{"formula": "tetragonal Ir4FeLa2Ge3", "sg": "P-4m2", "xc": "DFT (PBEsol)", "remark": "not the ground state", "a [angstrom]": 4.193, "c-axis length [angstrom]": 10.26, "ρ [g/cm³]": 12.16, "mean nearest-neighbor separation [angstrom]": 2.617}
{"formula": "orthorhombic Al4N2AsSb", "sg": "Pmm2", "case": "(100) biaxial strain, ε = +1%", "xc": "DFT (r2SCAN)", "remark": "doubtful: the k-mesh, or the interpolation on it, may be too coarse", "a [angstrom]": 3.313, "ρ [g/cm³]": 4.143, "mean nearest-neighbor separation [angstrom]": 2.096, "minimum first-shell coordination distance d_min of Sb [angstrom]": 2.615, "maximum first-shell bond length around antimony [angstrom]": 2.757, "strain perpendicular to the (100) plane [%]": -0.707}
{"formula": "monoclinic C8H6Se2", "sg": "P21/c", "case": "at p = 6 GPa", "xc": "r2SCAN+D3(BJ)", "a [angstrom]": 8.963, "b lattice parameter [angstrom]": 5.206, "c-axis length [angstrom]": 7.116, "ρ [g/cm³]": 2.820, "mean nearest-neighbor separation [angstrom]": 1.210, "minimum first-shell coordination distance d_min of C [angstrom]": 1.073}
{"formula": "SiBi4Te7", "sg": "P-3m1", "case": "+1.5% biaxial strain in the (0001) plane", "xc": "r2SCAN+rVV10", "a [angstrom]": 4.406, "c-axis length [angstrom]": 24.05, "ρ [g/cm³]": 7.218, "mean nearest-neighbor separation [angstrom]": 3.063, "minimum first-shell coordination distance d_min of Bi [angstrom]": 3.068, "maximum first-shell bond length around bismuth [angstrom]": 3.282}
{"formula": "triclinic C16H4Cl4N4", "sg": "P-1", "xc": "r2SCAN+D3(BJ)", "a [angstrom]": 5.754, "b lattice parameter [angstrom]": 6.127, "c-axis length [angstrom]": 10.38, "ρ [g/cm³]": 1.868, "mean nearest-neighbor separation [angstrom]": 1.318}
{"formula": "C14H8N2Se3", "sg": "Pca21", "case": "at 8 GPa", "xc": "HSE06+D3", "a [angstrom]": 13.93, "b lattice parameter [angstrom]": 12.08, "c-axis length [angstrom]": 6.028, "ρ [g/cm³]": 2.888, "mean nearest-neighbor separation [angstrom]": 1.237, "minimum first-shell coordination distance d_min of N [angstrom]": 1.319, "experimental value": "C14H8N2Se3 (Pca21): a = 16.166, b = 12.751, c = 6.638 Å (296 K, diffraction, on the paper's own axes)"}
{"formula": "ScNi2", "sg": "Fd-3m", "xc": "DFT (r2SCAN)", "a [angstrom]": 6.848, "ρ [g/cm³]": 6.715, "mean nearest-neighbor separation [angstrom]": 2.560, "experimental value": "a = 6.926 Å (diffraction)"}
{"formula": "rhombohedral Ga5N3P2", "sg": "R3m", "case": "(0001) biaxial strain, ε = +3%", "xc": "DFT (r2SCAN)", "a [angstrom]": 3.553, "c-axis length [angstrom]": 42.18, "ρ [g/cm³]": 4.890, "mean nearest-neighbor separation [angstrom]": 2.058, "minimum first-shell coordination distance d_min of Ga [angstrom]": 1.943, "maximum first-shell bond length around gallium [angstrom]": 2.322}
{"formula": "octahydridosilsesquioxane (Si2O3H2)", "xc": "HSE06+D3", "a [angstrom]": 9.059, "c-axis length [angstrom]": 15.18, "ρ [g/cm³]": 1.961, "mean nearest-neighbor separation [angstrom]": 1.528, "experimental value": "a = 9.131, c = 15.357 Å (diffraction), density 1.88 g/cm³ (293 K)"}
{"formula": "monoclinic Sn3Ge5S8", "sg": "Cm", "case": "Cm-type order, 25% pairs of dissimilar atoms", "xc": "DFT (PBEsol)", "a [angstrom]": 6.794, "b lattice parameter [angstrom]": 3.860, "c-axis length [angstrom]": 25.50, "ρ [g/cm³]": 4.861, "mean nearest-neighbor separation [angstrom]": 2.614, "interaxial angle β in the conventional cell [deg]": 94.56}
{"formula": "C11H15AuCl2N2O2", "sg": "P1", "xc": "r2SCAN+D3(BJ)", "a [angstrom]": 5.789, "b lattice parameter [angstrom]": 6.262, "c-axis length [angstrom]": 9.791, "ρ [g/cm³]": 2.422, "mean nearest-neighbor separation [angstrom]": 1.215}
{"formula": "HfNiAl", "sg": "P-62m", "case": "-1.2% uniaxial strain along [1-100]", "xc": "DFT (r2SCAN)", "a [angstrom]": 6.764, "c-axis length [angstrom]": 3.469, "ρ [g/cm³]": 9.541, "mean nearest-neighbor separation [angstrom]": 2.542, "minimum first-shell coordination distance d_min of Hf [angstrom]": 2.679, "maximum first-shell bond length around hafnium [angstrom]": 2.987}
{"formula": "rhombohedral AgPt", "sg": "R-3m", "case": "at p = 5 GPa", "xc": "DFT (r2SCAN)", "a [angstrom]": 2.776, "c-axis length [angstrom]": 28.13, "ρ [g/cm³]": 16.08, "mean nearest-neighbor separation [angstrom]": 2.776, "minimum first-shell coordination distance d_min of Pt [angstrom]": 2.776, "maximum first-shell bond length around platinum [angstrom]": 2.833}
{"formula": "orthorhombic GaAlNBi", "sg": "Pmn21", "case": "(010) biaxial strain, ε = +1.2%", "xc": "r2SCAN+D3(BJ)", "a [angstrom]": 3.230, "b lattice parameter [angstrom]": 9.357, "c-axis length [angstrom]": 5.313, "ρ [g/cm³]": 6.613, "mean nearest-neighbor separation [angstrom]": 2.129, "minimum first-shell coordination distance d_min of N [angstrom]": 1.875}
{"formula": "monoclinic C5H8O3", "sg": "C2/c", "xc": "HSE06+D3", "a [angstrom]": 11.24, "b lattice parameter [angstrom]": 6.791, "c-axis length [angstrom]": 7.273, "ρ [g/cm³]": 1.415, "mean nearest-neighbor separation [angstrom]": 1.134, "interaxial angle β in the conventional cell [deg]": 101.0, "experimental value": "a = 11.321, b = 6.851, c = 7.316 Å (single crystal, 100 K, single-crystal diffraction, on the paper's own axes)"}
{"formula": "trigonal Al4In2As3P3", "sg": "P3m1", "xc": "hybrid DFT (HSE06)", "a [angstrom]": 4.037, "c-axis length [angstrom]": 19.82, "ρ [g/cm³]": 3.891, "mean nearest-neighbor separation [angstrom]": 2.422, "minimum first-shell coordination distance d_min of As [angstrom]": 2.439, "maximum first-shell bond length around arsenic [angstrom]": 2.634}